CeAl (Cmcm): calculated and measured properties

Density
- calculated, r2SCAN meta-GGA: 5.55 g/cm³
- calculated, DFT (PBEsol): 6.231 g/cm³
- measured: 5.43 g/cm³ (AlCe type, from lattice constants)
- measured: 5.411 g/cm³ (rhombic, X-ray density)

Net moment
- calculated, BEEF-vdW: 0.445 μB/atom
- calculated, PBEsol+SOC: 0.242 μB/atom
- calculated, HSE06 hybrid DFT: 0.515 μB/atom
- calculated, MVS: 0.46 μB/atom
- calculated, HSE12: 0.514 μB/atom
- calculated, r2SCAN meta-GGA: 0.485 μB/atom
- calculated, DFT (PBEsol): 0.284 μB/atom
- measured: 0.8 μB (saturation moment per atom, in a saturating field, 2 K, magnetisation at 140 kOe)

Formation energy
- calculated, r2SCAN meta-GGA: -0.397 eV/atom
- measured: -92 kJ/mol, or -0.477 eV per atom (formation enthalpy, give or take 0.031, at 300 K, by direct isoperibol calorimetry)
- measured: -92.01 kJ/mol, or -0.4768 eV/atom (formation enthalpy, powder, 300 K, direct isoperibol calorimetry)